Benchmark for Zr9Ni2P4 (P4/mbm)

Lattice constant a. Calculations give 12.07 Å with DFT-PBE. In the lab it is 12.086 Å (296 K, diffraction).

Lattice constant c. Calculations give 3.677 Å with DFT-PBE. Experiment gives 3.643 Å (296 K, diffraction).

Volume. Calculations give 17.86 Å³/atom with DFT-r2SCAN and 17.87 Å³/atom with DFT-PBE. Measurements give 17.74 Å³/atom (296 K, diffraction).